DFT results

GGA-PBEsol gives the (1 1 0) surface plane of Ag₄SbSe₄ (No. 12) (d_slab = 7.4 Å) a mean distance to the nearest neighbour of 2.546 Å, a distance between the film's outermost nuclei of 6.816 Å and a shortest distance between two atoms of 2.472 Å. HSE predicts that the (110) surface of V3Mo2Rh (P4/mmm) (6.4 Å film) (remark: doubtful: it includes the strain energy of another functional's geometry) has a surface energy of 2.95 J/m². r²SCAN predicts that Cd₃SnS₄ (No. 121) has a volume of 27.4 Å³ per atom. rSCAN gives Al₂Co₄NbTi (No. 123) (remark: doubtful: it includes the strain energy of another functional's geometry) an energy of mixing from TiCo2Al and NbCo2Al in the Fm-3m structure of 5.160 meV/atom. DFT-LDA gives an atomically thin sheet of monoclinic VTe₂ (No. 12) (1 monolayer) a work function of 4.92 eV. Experiment gives VTe2 (P-3m1) a work function of 4.7 eV (film, 1 layer, (001) face, 300 K, synchrotron photoemission). r2SCAN+SOC gives the (1 0 0) surface plane of AgSr₈ (No. 139) (d_slab = 20.5 Å) a work function of 2.59 eV. GGA-PBEsol predicts that a neutral vacant As site (VAs) in Rh₇Yb₄As₆ (No. 229) (34-atom simulation cell) (remark: doubtful: the run may have ended in a false, metastable or unconverged electronic or spin state) has a density of states within about 0.4 eV of the Fermi level of 3.469 states/eV per atom and a net spin moment of the cell of 0.027 μB. HSEsol gives a neutral Sc-on-Zn antisite (ScZn) in GaZn₂Sc (No. 123) (32-atom simulation cell) a density of states within about 0.4 eV of the Fermi level of 0.431 states/eV per atom.